First-principles data

formula, symmetry, case, method, computed Eg [eV], expt.
Ge3Sn6C, R3m, under an applied pressure of 1.5 GPa, HSEsol, 0.00, -
BaGa, R-3m, -1.5% uniaxial strain parallel to [11-20], HISS, 0.00, -
GaAl3As2Bi2, P3m1, lattice fixed to that of GaAl3As2Sb2, LDA, 0.00, -
In5AlP6, R3, -, MS-B86bl, 1.39, -
Ag3NO3Se, R3c, -, PBE0+SOC, 2.73, -
Mo2Ru, P-3m1, -, HSE06, 0.00, -
Hf2ZrRuN4, P-6m2, -, r2SCAN+D3(BJ)-ATM+SOC, 0.00, -
ordered Zn0.75Cd0.25S, P-43m, -, HISS, 3.46, "Zn0.75Cd0.25S (alloy, P63mc): band gap = 3.2 eV (film, optical absorption)"